Task: estimate the hybrid DFT (HSE06) result for rhombohedral Hg2In8SnSe3S13 (space group R3m).
Answer: computed bandgap energy 0.96 eV

Experiment gives ScNbO4 (P2/c) a band gap of 4.8 eV (monoclinic wolframite-type, powder, UV-vis diffuse reflectance).
Task: estimate the hybrid DFT (HSE06) result for wolframite-type ScNbO4 (space group P2/c).
Answer: computed bandgap energy 5.13 eV

As measured, As2Se2.5Te0.5 (alloy, amorphous) has an optical gap of 1.13 eV (298 K, photon energy where absorption coefficient is about 8 cm-1, optical transmission).
Q: What does G0W0 with spin-orbit coupling give for monoclinic As4TeSe5 (space group Cm)?
A: The computed bandgap energy is 0.95 eV.

Task: estimate the hybrid DFT (HSE06) result for monoclinic Na4P2S6 (space group C2/m).
Answer: computed bandgap energy 3.91 eV